DFT results

TaSiGe (#151) by HSE03 => atomic volume 15.2 Å^3/atom
TiPt2Al (#123), -3% biaxial strain parallel to (001), zero out-of-plane strain by hybrid DFT (HSE06) (remark: without LO-TO splitting) => highest optical phonon frequency at Γ 402 cm^-1
Ba3FeRuO8 (#160) by DFT-LDA => DOS within ~0.4 eV of EF 0.564 states/eV per atom, spin polarization near EF 25.61 %, largest atomic spin magnetic moment 2.510 μ_B
Cs3RhF6 (R-3) by optB88-vdW => energy relative to the C2/m phase -0.07 meV per atom
BaSrPCl (#160) by DFT (r2SCAN) => a-axis lattice constant 4.539 Å, unit-cell parameter c 22.04 Å, D_calc 3.692 g cm⁻³, average nearest-neighbor distance 3.116 Å
AgPbTeF (P4/nmm) by DFT (PBEsol) => atomic volume 21.8 Å^3/atom
ScGaO3 (#167) by DFT (r2SCAN) => calculated energy band gap 4.32 eV
MoAs (#63), at the lattice parameters of NbAs by r2SCAN+SOC => DOS within ~0.4 eV of EF 0.746 states/eV per atom
SrAg2S2 (I41/amd), -0.75% uniaxial strain along [100] by hybrid DFT (HSE06) => me* 0.28 m_e
C4H11NO2Te (#31) by r2SCAN+D3(BJ) (remark: doubtful: it relaxed to a cell whose proportions differ from the given one's by over 8%) => ΔHf -0.24 eV atom⁻¹
Ti3Pd5 (P4/mmm) by hybrid DFT (HSE06) => calculated energy band gap 0.00 eV
6H-SiC (#186), initial symmetry P63mc by DFT (PBEsol) (remark: without LO-TO splitting) => highest optical phonon frequency at Γ 933 cm^-1; vs experiment: SiC (3C (zinc blende), F-43m): highest zone-centre phonon 797.5 cm⁻¹ (292 K, FTIR reflectance)
LiHg2TlO4 (#121) by SevenNet-0+D3(BJ) (machine-learned potential) => min. optical phonon freq. at Γ (imag. as negative) 37.00 cm^-1
ordered Mg0.4Cd0.2Hg0.4Te (#20) by PET-OMAD-S (machine-learned potential) => highest Γ-point phonon frequency of the simulation cell 265.9 cm^-1, ΔE relative to the C222 configuration 0.006 meV per atom
Pd (#225), under biaxial strain of -0.75% in the (111) plane by LAK => atomic volume 16.3 Å^3/atom; vs experiment: unstrained Pd (Fm-3m): volume 14.75 Å³/atom (diffraction)
Ga8P4As3Sb (P3m1) by DFT-LDA => atomic volume 21.8 Å^3/atom